[r2SCAN meta-GGA] YSc2Al2N5 (C2/m), neutral H interstitial defect (H_i), cell size N_atoms = 30: largest atomic spin magnetic moment = 0.131 μ_B
[DFT (PBEsol)] Cr3Si-type triniobium aluminide, Zn-on-Al substitution (ZnAl), dopant: Zn, 25%: mean density of states in a window of roughly ±0.4 eV centred on E_F = 1.262 states/eV per atom
[HSE06@PBE] CdZnSSe (R3m), (11-20) surface, 6.0 Å film: CBM depth below vacuum = 3.64 eV
[r2SCAN meta-GGA] CuI (P3m1), sheet, 3 layers: reciprocal of the direction-averaged inverse hole effective mass = 0.572 m_e
[DFT (PBE)] TlBiTe2 (thallium bismuth ditelluride), (11-20) thin film, thickness ≈ 11 Å, Sc substituted for the outermost Bi: calculated minimum direct energy gap = 0.810 eV
[r2SCAN meta-GGA] In4Ga3AlN8 (P3m1), neutral Al-on-Ga antisite defect (AlGa) (site 3 of 3), cell size N_atoms = 48: average outward breathing displacement of the defect's nearest neighbours = -0.057 Å, max. displacement of host atoms = 0.057 Å
[DFT (PBEsol)] GeAsSe, Al-on-Ge substitution (AlGe) (site 2 of 2) in a sheet, 1 of 8 replaced: a = 5.051 Å, lattice parameter b = 10.11 Å, distance between the outermost atomic planes = 3.582 Å, mean dopant-site bond length (CN = 4) = 2.447 Å, per-atom area change ΔA/A_0 = -0.352 %
[DFT (PBE)] SrCo2As2 (I4/mmm): a = 3.979 Å, lattice constant c = 11.65 Å, crystallographic density D_x = 6.396 g/cm^3, mean nearest-neighbour distance = 2.524 Å, smallest interatomic separation = 2.334 Å; vs measured: a = 3.935, c = 11.83 Å